r2SCAN meta-GGA predicts that CsO<sub>8</sub>Se<sub>2</sub>Tl (R-3, No. 148) has an average Bader volume per Cs atom of 37.2 Å³, an average Bader volume per Tl atom of 15.3 Å³, an average Bader volume per Se atom of 8.6 Å³ and an average Bader volume per O atom of 16.9 Å³.
HSE06 hybrid DFT predicts that HfN<sub>4</sub>Na<sub>2</sub>U (P2/m, No. 10) has a calculated lowest direct bandgap of 2.37 eV, a bandgap calculated with spin–orbit coupling (SOC) of 2.05 eV and a calculated smallest direct gap including spin–orbit coupling (SOC) of 2.28 eV.
r2SCAN meta-GGA gives FORu (P2<sub>1</sub>/c, No. 14) an absorption cross section per unit volume of a small sphere in water from 400 to 700 nm of 24 μm²/μm³ and an absorption cross section per unit volume of a small sphere in water from 700 to 1350 nm of 9.5 μm²/μm³.
r²SCAN+rVV10 gives AsCs<sub>2</sub>Sn (Pbcm, No. 57) a Cs 5p electron count per atom (filled states) of 5.9, an E<sub>F</sub>-referenced center of mass of the occupied Cs 5p partial DOS of -10.61 eV, a Sn 5s electron count per atom (filled states) of 1.6, an E<sub>F</sub>-referenced center of mass of the occupied Sn 5s partial DOS of -7.04 eV, a Sn 5p electron count per atom (filled states) of 2.7 and an As 4s electron count per atom (filled states) of 1.7.
r2SCAN meta-GGA gives Ni<sub>6</sub>ScSi<sub>6</sub> (P6/mmm, No. 191) an interband contribution to ε<sub>2</sub> at 0.5 eV of 78, an interband contribution to ε<sub>2</sub> at 0.75 eV of 50, an interband contribution to ε<sub>2</sub> at 1 eV of 19, an interband contribution to ε<sub>2</sub> at 1.25 eV of 18, an interband contribution to ε<sub>2</sub> at 1.5 eV of 18 and an interband contribution to ε<sub>2</sub> at 2 eV of 21.
r²SCAN+U gives A-type O<sub>3</sub>Pu<sub>2</sub> a largest spin magnetic moment in an atom-centered sphere of 4.33 μB and an altermagnetic stabilisation energy, min E<sub>other</sub> − min E<sub>AM</sub> of -17 meV per magnetic atom. Experimentally, O3Pu2 (P-3m1) has an ordered moment of 0.6 μB (for Pu, below 19 K, by neutron diffraction, on a polycrystal).
r2SCAN meta-GGA gives Ge<sub>6</sub>Os<sub>7</sub>Sc<sub>4</sub> (Im-3m, No. 229) a bulk modulus of 200 GPa.
r2SCAN meta-GGA predicts that AgIn<sub>2</sub>Sr (R-3m, No. 166) has a cell volume per atom of 28.6 Å3/atom.
r2SCAN meta-GGA predicts that TaVO5 (P4/n) has an in-plane (ab) hole effective mass of 1.9 m_e and a m<sub>h</sub>* (∥ c) of 1.9 m_e.
r2SCAN meta-GGA gives CaF<sub>5</sub>Sr (P4/mmm, No. 123) an absorption cross section per unit volume of a small sphere in water from 400 to 700 nm of 7.1 μm²/μm³ and an absorption cross section per unit volume of a small sphere in water from 700 to 1350 nm of 16 μm²/μm³.
r2SCAN meta-GGA predicts that Li<sub>4</sub>S<sub>5</sub>U (I4/m, No. 87) has a non-SOC r2SCAN band gap of 1.15 eV.
r2SCAN meta-GGA gives CdGeN<sub>2</sub> (I-42d, No. 122) an average Bader volume per Cd atom of 16.1 Å³, an average Bader volume per Ge atom of 8.8 Å³ and an average Bader volume per N atom of 13.7 Å³.
r2SCAN meta-GGA predicts that Pd5PtAs (P4/mmm) has a partial DOS of Pd 4d states at E<sub>F</sub> per eV and Pd atom of 0.43, a partial DOS of Pt 5d states at E<sub>F</sub> per eV and Pt atom of 0.68, a partial DOS of As 4s states at E<sub>F</sub> per eV and As atom of 0.083 and a partial DOS of As 4p states at E<sub>F</sub> per eV and As atom of 0.38.
r²SCAN+U gives NiO<sub>4</sub>Pt (Cmmm, No. 65) a magnitude of the Ni spin magnetic moment with spin-orbit coupling of 1.43 μB and a magnitude of the Pt spin magnetic moment with spin-orbit coupling of 0.41 μB.
r2SCAN meta-GGA gives CaO<sub>3</sub>Sb (R3, No. 146) an average Bader volume per Ca atom of 12.1 Å³, an average Bader volume per Sb atom of 13.3 Å³ and an average Bader volume per O atom of 14.8 Å³.
r2SCAN meta-GGA predicts that GaSnSr<sub>2</sub> (Amm2, No. 38) has a Ga 4s electron count per atom (filled states) of 1.5, an E<sub>F</sub>-referenced center of mass of the occupied Ga 4s partial DOS of -5.69 eV, a Ga 4p electron count per atom (filled states) of 2.8, an E<sub>F</sub>-referenced center of mass of the occupied Ga 4p partial DOS of -1.41 eV, a Sn 5s electron count per atom (filled states) of 1.5 and an E<sub>F</sub>-referenced center of mass of the occupied Sn 5s partial DOS of -6.96 eV.
r²SCAN+U shifted to the HSE06 gap predicts that β-CrF<sub>6</sub>Li<sub>3</sub> has a threshold energy for direct absorption of 1 per micrometer of 6.08 eV, a calculated E<sub>onset</sub> − E<sub>g</sub> of 0.23 eV, a threshold energy for direct absorption of 10 per micrometer of 8.59 eV, an α<sub>dir</sub>(589 nm) of 0.00 per μm and an ideal solar cell efficiency for a 0.5 μm thick absorber with direct absorption only of 0.0 %.
r²SCAN+rVV10 predicts that RbSiS3 (P-1) has an effective mass of electrons at an angle of 8° to [110] of 0.55 m_e, an effective mass of electrons at an angle of 8° to [1−10] of 0.69 m_e and an electron effective mass m<sub>e</sub>* at 10° from the (001) normal of 8.7 m_e.
r2SCAN meta-GGA predicts that In<sub>4</sub>Pd<sub>15</sub>Zr (P4/mmm, No. 123) has an average Bader volume per Zr atom of 12.3 Å³, an average Bader volume per Pd atom of 16.6 Å³ and an average Bader volume per In atom of 14.7 Å³.
HSE06 hybrid DFT gives Gd<sub>3</sub>NOS<sub>2</sub> (C2/m, No. 12) a calculated band gap E<sub>g</sub> of 3.03 eV.
r2SCAN meta-GGA predicts that Sc4Ir3In (P4/mmm) has an absorption cross section per unit volume of a small sphere in water from 400 to 700 nm of 19 μm²/μm³ and an absorption cross section per unit volume of a small sphere in water from 700 to 1350 nm of 5.7 μm²/μm³.
r²SCAN+rVV10 predicts that Br<sub>6</sub>ErGeTl (P312, No. 149) has an electron eff. mass (ab plane) of 1.4 m_e and an electron effective mass along [001] of 0.86 m_e.
r2SCAN meta-GGA gives Ca<sub>3</sub>Ga<sub>4</sub>Ir<sub>4</sub> (I-43m, No. 217) an interband contribution to ε<sub>2</sub> at 0.5 eV of 78, an interband contribution to ε<sub>2</sub> at 0.75 eV of 51, an interband contribution to ε<sub>2</sub> at 1 eV of 37, an interband contribution to ε<sub>2</sub> at 1.25 eV of 31, an interband contribution to ε<sub>2</sub> at 1.5 eV of 18 and an interband contribution to ε<sub>2</sub> at 2 eV of 8.2.
r²SCAN+rVV10 predicts that AsLa<sub>4</sub>Se<sub>2</sub>Te (P2/m, No. 10) has a formation energy per atom of -2.07 eV atom⁻¹.
r²SCAN+rVV10 predicts that C<sub>16</sub>H<sub>10</sub>N<sub>4</sub> (C2, No. 5) has a calculated band gap E<sub>g</sub> of 2.46 eV.
r2SCAN meta-GGA gives Hf<sub>4</sub>S<sub>8</sub>Sc (R-3m, No. 166) an interband contribution to ε<sub>2</sub> at 0.5 eV of 6.7, an interband contribution to ε<sub>2</sub> at 0.75 eV of 5.5, an interband contribution to ε<sub>2</sub> at 1 eV of 4.2, an interband contribution to ε<sub>2</sub> at 1.25 eV of 1.8, an interband contribution to ε<sub>2</sub> at 1.5 eV of 3.8 and an interband contribution to ε<sub>2</sub> at 2 eV of 1.8.
r2SCAN meta-GGA predicts that Ge<sub>2</sub>LaRh<sub>2</sub> (I4/mmm, No. 139) has an absorption cross section per unit volume of a small sphere in water from 400 to 700 nm of 17 μm²/μm³ and an absorption cross section per unit volume of a small sphere in water from 700 to 1350 nm of 6.9 μm²/μm³.
r²SCAN+rVV10 predicts that CsGdSeTe (P6<sub>3</sub>mc, No. 186) has an E<sub>hull</sub> of 13 meV atom⁻¹, an atomisation energy per atom of 4.39 eV atom⁻¹, a mass density of 5.76 g cm⁻³ and an E<sub>form</sub> (SOC) of -1.815 eV atom⁻¹.
r2SCAN meta-GGA predicts that La3Ir2Si4 (C2/m) has an unscreened Drude plasma frequency ħω_p of 2.88 eV, a minimum Drude plasma frequency over polarization directions of 2.43 eV, a lowest plasmon energy of 14.97 eV, an absorptance averaged over the solar spectrum in the opaque limit of 49 %, a visible light transmittance of a 10 nm film of 28 % and a hyperbolic spectral bandwidth Δ(ħω) of 0.00 eV.
r2SCAN meta-GGA predicts that AlLa<sub>3</sub>Ni<sub>3</sub> (Cmcm, No. 63) has a distance between the nearest nickel and aluminum atoms of 2.45 angstrom, a closest Ni–Ni contact distance of 2.63 angstrom and a distance between the nearest lanthanum and nickel atoms of 2.88 angstrom.
r2SCAN meta-GGA predicts that C<sub>3</sub>Fe<sub>3</sub>Ti<sub>2</sub>V<sub>4</sub> (C2/c, No. 15) has a distance between the nearest vanadium and carbon atoms of 1.97 angstrom, a distance between the nearest titanium and carbon atoms of 2.17 angstrom and a closest Fe–Fe contact distance of 2.52 angstrom.
r2SCAN meta-GGA gives AlLuPt (Pnma, No. 62) an unscreened Drude plasma frequency ħω_p of 3.94 eV, a minimum Drude plasma frequency over polarization directions of 3.15 eV, a lowest plasmon energy of 15.56 eV, a negative of the ratio of the real to the imaginary part of the permittivity at 633 nm of 0.16, an absorptance averaged over the solar spectrum in the opaque limit of 41 % and a visible light transmittance of a 10 nm film of 31 %.